DFT results

At the hybrid DFT (HSE06) level, calcium iodide in No. 164 shows a calculated minimum direct band gap of 5.20 eV.

According to r2SCAN+rVV10, Na2Te3 in Immm has an average volume per atom of 30.4 Å³/atom.

At the hybrid DFT (HSE06) level, ordered Cr2Se1.5S1.5 in No. 146 shows a calculated VBM–CBM gap of 1.12 eV.

At the r2SCAN, at 300 K with vibrations level, the Hf-Zr-Ir-Al compound Hf3Zr3IrAl2 in No. 189 shows a vibrationally corrected r²SCAN volume at 300 K of 20.70 Å³/atom.

According to DFT-PBEsol, ordered W0.25Mo0.75C in No. 187 has a bulk resistivity at room temperature of 8.7 uOhm cm.

At the DD-r2SCANH with spin-orbit coupling level, Hg3Po2Cl2 in No. 199 shows an offset of the lowest direct gap above the band gap computed with DD-r²SCANH of 0.00 eV.

According to r2SCAN with spin-orbit coupling, Na2HgI4 (sodium mercury iodide) in No. 115 has a uniaxial spin fraction at the CB edge (r2SCAN) of 50 %, a r²SCAN spin-splitting energy ΔE at the CBM of 21 meV, a VB-edge spin splitting Δv from r2SCAN of 1 meV, a linear spin-splitting coefficient at the conduction band minimum (r2SCAN) of 0.45 eV Å and a linear spin-splitting coefficient at the valence band maximum (r2SCAN) of 0.05 eV Å.

According to r2SCAN+rVV10, Tl2PdSe2 in Pbam has a density of 8.82 g/cc, a decomposition energy (negative if stable) of -4 meV per atom and a cohesive energy per atom of 3.34 eV per atom.

According to RPBE against the same structure, silver perrhenate in No. 152 (compare: structure) has a RPBE energy relative to the lower-energy structure reported for its trial of -52 meV per atom.

According to DFT (r2SCAN), the Li-Y-Pb-Bi compound Li3Y3PbBi2 in No. 187 has a ρph(300 K) along the best-conducting direction (r2SCAN) of 48.79 uOhm cm.

According to r2SCAN+rVV10, HfZrI4 in P21/m has an average volume per atom of 31.8 Å³/atom.

At the r2SCAN+rVV10 level, gallium sesquisulfide in No. 15 (remark: without LO-TO splitting) shows a maximum zone-center phonon frequency (no LO-TO splitting) of 419 cm-1. In experiments on Ga2S3 (Cc), the highest zone-centre phonon is 411 cm⁻¹ (powder, infrared spectroscopy).

According to DFT (r2SCAN), Lu2Rh3Cd in P4/mmm has an E_f of -0.77 eV per atom.

At the hybrid DFT (HSE06) level, HgZnPO4 in No. 2 shows a calculated VBM–CBM gap of 4.46 eV.

According to r2SCAN, of the electrons alone, at long wavelengths, Cd2As3I in C2/c has an optical anisotropy Δn of 0.132 and a refractive index n of 3.187.

According to DFT (r2SCAN), the Ti-Tc-Al compound Ti2TcAl in No. 225 has an E_f of -0.52 eV per atom.